Simulation summary

ordered PbS0.25Se0.75 (I4/mmm, #139), +1.5% uniaxial strain along [001] | PET-OMAD-S (machine-learned potential) | atomic volume: 28.1 Å^3/atom
Ta2NbC3 (P-6, #174) | DFT (PBE) | atomic volume: 12.2 Å^3/atom
HfZrN (Pm, #6), +0.75% biaxial strain in the (001) plane | r2SCAN meta-GGA | atomic volume: 15.8 Å^3/atom
In5Ga2PAs6 (R3m, #160), -0.75% biaxial strain in the (0001) plane | GFN1-xTB (tight binding) | atomic volume: 25.9 Å^3/atom
ZrVSi2 (Pmmm, #47) | r2SCAN meta-GGA | atomic volume: 15.4 Å^3/atom
CaIn2 (P63/mmc) | DFT-LDA | atomic volume: 25.1 Å^3/atom
HfTi2VO8 (Cm, #8), +1.5% biaxial strain in the (001) plane | SevenNet-0+D3(BJ) (machine-learned potential) | atomic volume: 12.9 Å^3/atom
Pt2CuIn (P4/mmm) | DFT (PBE) | atomic volume: 16.0 Å^3/atom
Cr3FeAs4 (P2/m) | PET-OMat-S (machine-learned potential) | atomic volume: 15.8 Å^3/atom
WN (P63mc, #186) | PET-MAD-S 1.6 (machine-learned potential) | atomic volume: 11.9 Å^3/atom; vs experimental value: WN (P-6m2): volume = 10.23 Å³/atom (diffraction)
TaWN2 (P3m1, #156), +3% biaxial strain in the (0001) plane | SevenNet-0 (machine-learned potential) | atomic volume: 13.1 Å^3/atom
NiAu2AgSn4 (P2/m) | DFT (PBEsol) | atomic volume: 20.8 Å^3/atom
GeSi7 (Cm), at 0.5 GPa | GFN1-xTB (tight binding) | atomic volume: 22.1 Å^3/atom
body-centered cubic Rb | PBE+D3(BJ) | atomic volume: 85.6 Å^3/atom; vs experimental value: volume = 88.14 Å³/atom (77 K, diffraction)
Al5P4As (I-4) | r2SCAN meta-GGA | atomic volume: 21.0 Å^3/atom
NaAg2MnF6 (P21/c) | PBE+U | atomic volume: 14.2 Å^3/atom
Ge2Si (P3m1, #156) | DFT (PBEsol) | atomic volume: 21.9 Å^3/atom
L12 Pt3In (Pm-3m, #221) | PET-MAD-S 1.6 (machine-learned potential) | atomic volume: 16.2 Å^3/atom; vs experimental value: volume = 15.86 Å³/atom (diffraction)
ordered CuIn0.5Al0.5O2 (P2/m, #10) | WC | atomic volume: 11.7 Å^3/atom
KGeAsCl2 (P-6m2), at 1.5 GPa | DFT (PBEsol) | atomic volume: 27.1 Å^3/atom
fcc Co | DFT-LDA | atomic volume: 10.0 Å^3/atom; vs experimental value: volume = 11.13 Å³/atom (diffraction)
ordered Sc0.5Al0.5N (P4/mmm, #123) | AM05 | atomic volume: 10.0 Å^3/atom
ordered W0.5Mo0.5O3 (P4mm, #99), -1.5% biaxial strain in the (001) plane | DFT (PBE) | atomic volume: 14.4 Å^3/atom
WC (Fm-3m) | rev-vdW-DF2 | atomic volume: 10.5 Å^3/atom; vs experimental value: WC (P-6m2): volume = 10.38 Å³/atom (300 K, diffraction)
InPO4 (P3121, #152) | r2SCAN meta-GGA | atomic volume: 13.7 Å^3/atom; vs experimental value: InPO4 (Cmcm): volume = 11.75 Å³/atom (diffraction)
Zr3CN (R3c, #161), +1.2% biaxial strain in the (0001) plane | PET-OMat-S (machine-learned potential) | atomic volume: 15.2 Å^3/atom
orthorhombic tridymite (SiO2) (C2221, #20) | DFT (PBEsol) | atomic volume: 15.4 Å^3/atom; vs experimental value: volume = 15.08 Å³/atom (diffraction)
SnSi5Ge6 (Pmm2, #25), -1% uniaxial strain along [100] | PET-OMat-S (machine-learned potential) | atomic volume: 22.9 Å^3/atom
Ba3TaTi2O9 (P4/mmm, #123), -1% uniaxial strain along [110] | DFT (PBE) | atomic volume: 13.5 Å^3/atom
4H-SiC (P63mc), +0.8% uniaxial strain along [1-100] | DFT (PBEsol) | atomic volume: 10.4 Å^3/atom; vs experimental value: unstrained SiC (R3m): volume = 10.36 Å³/atom (diffraction)
ordered Sc0.5In0.25Al0.25N (P2/m, #10) | PET-OMat-S (machine-learned potential) | atomic volume: 11.2 Å^3/atom
AuCu3-type ThSn3 (Pm-3m, #221) | DFT (PBEsol) | atomic volume: 25.8 Å^3/atom; vs experimental value: volume = 26.31 Å³/atom (diffraction)